## Co<sub>6</sub>FeNi (Cmmm)
PET-OMat-S (machine-learned potential) results
bulk modulus: 175 GPa

## C<sub>10</sub>H<sub>10</sub>O<sub>4</sub>S<sub>2</sub> (P-1)
LDA results
calculated smallest valence-to-conduction band gap at the same k-point: 2.820 eV

## elpasolite YNaCs<sub>2</sub>Br<sub>6</sub> (Fm-3m)
GGA-PBEsol results
remark: without LO-TO splitting
top zone-centre optical mode: 202 cm-1

## C<sub>3</sub>H<sub>6</sub>O (P2<sub>1</sub>/c), under 1.5 GPa pressure
r2SCAN+D3(BJ) results
average volume per atom: 7 Å^3/atom
measured: C3H6O (P21/c) at ambient pressure: volume 8.99 Å³/atom (240 K, diffraction)